DFT results

compound & space group & system & theory & remark & result & experimental value \\
\hline
HfGeSi$_{2}$O$_{8}$ & I$\bar{4}$m2 & - & WC & - & energy of formation -2.6 eV/atom & - \\
InAl$_{3}$N$_{4}$ & P3m1 & at 4 gigapascals & DFT (PBEsol) & - & change in volume -2.116 % & - \\
Cs3Ca2Cl7 & I4/mmm & - & MACE-MPA-0 (machine-learned potential) & - & volume 35 Å³/atom & - \\
VNbN$_{2}$ & P$\bar{6}$m2 & (11$\bar{2}$0) biaxial strain, ε = +2% & PET-OMat-S (machine-learned potential) & - & energy relative to the unstrained cell 13.72 meV/atom; mean in-plane stress, positive in tension 10.81 GPa & - \\
B2 MnPt & Pm$\bar{3}$m & - & DFT (PBEsol) & not the ground state & net moment 2.2 μB/atom & - \\
Ag$_{2}$HgSnSe$_{4}$ & I$\bar{4}$2m & - & MACE-MPA-0 (machine-learned potential) & - & volume 29 Å³/atom & Ag2HgSnSe4 (Pmn21): volume = 27.13 Å³/atom (diffraction) \\
WVS4 & P-6m2 & +1% biaxial strain in the (0001) plane & PBE+D3(BJ) & - & lattice constant a 3.180 Å; lattice constant c 11.82 Å; density 5.823 g/cm³; mean distance to the nearest neighbour 2.382 Å; shortest distance from S to its first shell of neighbours 2.352 Å; longest distance from S to its first shell of neighbours 2.411 Å & - \\
SiO2 & P6222 & - & DFT-LDA & - & theoretical band gap 7.0 eV & SiO2 (quartz, P3121): band gap = 9.0 eV (approximate) \\
stannite-type Cu$_{2}$MnSnS$_{4}$ & - & (001) biaxial strain, ε = +1.5% & DFT (PBEsol) & - & lattice constant a 5.509 Å; lattice constant c 10.48 Å; density 4.478 g/cm³; mean distance to the nearest neighbour 2.320 Å; shortest distance from S to its first shell of neighbours 2.289 Å; longest distance from S to its first shell of neighbours 2.460 Å & unstrained Cu2MnSnS4 (I-42m): a = 5.548, c = 10.844 Å (single crystal, 293 K, single-crystal X-ray diffraction); unstrained Cu2MnSnS4 (tetragonal, I-42m): density = 4.38 g/cm³ \\
In$_{4}$Al$_{4}$P$_{4}$Sb$_{3}$As & R3m & (0001) biaxial strain, ε = -0.5% & PET-MAD-S 1.6 (machine-learned potential) & - & energy relative to the unstrained cell 0.567 meV/atom; mean in-plane stress, positive in tension -0.664 GPa & - \\
Pt$_{2}$Si & P6$_{3}$/mmc & at 6 gigapascals & DFT (PBEsol) & - & density of states within about 0.2 eV of the Fermi level 0.417 states/eV per atom & - \\
SiSn & R3m & -1.5% biaxial strain in (0001), no Poisson relaxation & DFT (PBEsol) & - & mean distance to the nearest neighbour 2.501 Å; shortest distance from Sn to its first shell of neighbours 2.557 Å; longest distance from Sn to its first shell of neighbours 2.785 Å & - \\
SnGe2Te3 & P4/mmm & - & r²SCAN+rVV10 & - & theoretical band gap 0.0 eV & - \\
W2Se3Te & P3m1 & +1% biaxial strain in the (0001) plane, other dimensions held & r2SCAN meta-GGA & - & mean electron mass 0.48 m_e & - \\
YScIn2N4 & Cm & - & LAK & - & theoretical smallest direct gap 1.894 eV & - \\
RuPdSi$_{2}$ & Pmn2$_{1}$ & - & DFT (PBE) & - & density 7.719 g/cm³; mean distance to the nearest neighbour 2.424 Å; lattice constant a 3.122 Å; lattice constant b 5.620 Å; lattice constant c 6.466 Å; mean distance from the Ru site to its 10 nearest neighbours 2.670 Å & - \\